At the MACE-MPA-0 (machine-learned potential) level, manganese tin nitride (Mn3SnN) (R-3m) (remark: doubtful) shows a volume of 12.5 Å³/atom.
At the PBE+U level, cesium sodium manganese fluoride (Cs2NaMnF6) (C2/m) shows a volume of 18.3 Å³/atom.
As measured, unstrained Rh2Sn (Pnma) has a volume of 15.94 Å³/atom (diffraction). At the r2SCAN meta-GGA level, intermetallic Rh2Sn (Pnma) (+1% uniaxial strain along [010]) shows a volume of 15.8 Å³/atom.
According to PET-OMAD-S (machine-learned potential), HfZrO4 (Pban) has a volume of 11.0 Å³/atom.
According to vdW-DF-cx, ordered Mg0.5Zn0.5Se (R-3m) has a volume of 20.0 Å³/atom.
When Nd2NiO4 (I4/mmm) at ambient pressure is measured, the volume is 12.96 Å³/atom (diffraction). According to rigid-ion Morse (force field), Nd2NiO4 (I4/mmm) (at 9 GPa) (remark: not the ground state) has a volume of 12.7 Å³/atom.
At the SevenNet-l3i5 (machine-learned potential) level, BaHfO6SrZr (F-43m) (+1% biaxial strain in the (001) plane) shows a volume of 15.0 Å³/atom.
Experiment gives LaN (Fm-3m) a volume of 18.62 Å³/atom (diffraction). At the PET-MAD-S 1.6 (machine-learned potential) level, rock-salt lanthanum mononitride (Fm-3m) shows a volume of 17.9 Å³/atom.